DFT results

Q: What does r2SCAN give for PdPt4InSi in P4/mmm?
A: The phonon-limited resistivity at 300 K is 9.5 μΩ cm.

Q: What does PBEsol give for Th2NiC2 in I4/mmm?
A: The phonon-limited resistivity at 300 K is 27.5 μΩ cm.

Q: What does PBEsol give for LuZrSb in P4/nmm?
A: The phonon-limited resistivity at 300 K is 43.8 μΩ cm.

Q: What does PBEsol give for V3MoP4 in P-6m2?
A: The phonon-limited resistivity at 300 K is 24.4 μΩ cm.

Task: estimate the r2SCAN result for Ti5Al2C3 MAX phase.
Answer: phonon-limited resistivity at 300 K 15.8 μΩ cm

Task: estimate the r2SCAN result for ThBeGe in P-6m2.
Answer: phonon-limited resistivity at 300 K 16.4 μΩ cm

Q: What does r2SCAN give for CaF2-type NiSi2?
A: The phonon-limited resistivity at 300 K is 11.7 μΩ cm.
As measured, NiSi2 (Fm-3m) has a resistivity of 50 μΩ cm (approximate).

Q: What does r2SCAN give for ScZrP2 in P4/mmm?
A: The phonon-limited resistivity at 300 K is 18.7 μΩ cm.

Q: What does r2SCAN give for Ca2YAs2 in R-3m?
A: The phonon-limited resistivity at 300 K is 52.3 μΩ cm.

Task: estimate the r2SCAN result for Sc2Os in I4/mmm.
Answer: phonon-limited resistivity at 300 K 19.4 μΩ cm

Q: What does PBEsol give for Pt4BeZn2 in P4/mmm?
A: The phonon-limited resistivity at 300 K is 4.9 μΩ cm.

Q: What does PBEsol give for BaCdSi in P63/mmc?
A: The phonon-limited resistivity at 300 K is 82.5 μΩ cm.

Task: estimate the r2SCAN result for SrAg5 in P6/mmm.
Answer: phonon-limited resistivity at 300 K 7.8 μΩ cm

Task: estimate the PBEsol result for C54 TiSi2.
Answer: phonon-limited resistivity at 300 K 10.8 μΩ cm
In experiments on TiSi2 (Fddd), the resistivity is 16.9 μΩ cm (295 K).

Q: What does PBEsol give for CaScNb2N4 in P-3m1?
A: The phonon-limited resistivity at 300 K is 51.1 μΩ cm.

Task: estimate the PBEsol result for SrLaOs2N4 in P4/mmm.
Answer: phonon-limited resistivity at 300 K 9.2 μΩ cm